{"compound": "tetragonal LiFePO4", "space_group": "#82", "system": "spins alternating (101) planes", "method": "PBEsol", "largest local spin magnetic moment μ_spin [Bohr magnetons]": 3.462, "energy relative to the ferromagnetically initialized state [meV per Fe atom]": -6.45, "lab value": "LiFePO4 (olivine, orthorhombic, Pnma): ordered moment = 4.09 μB (for Fe, quoted from earlier work)"}
{"compound": "rhombohedral TiBiSc2O6", "space_group": "#155", "method": "PBE", "largest local spin magnetic moment μ_spin [Bohr magnetons]": 0.249}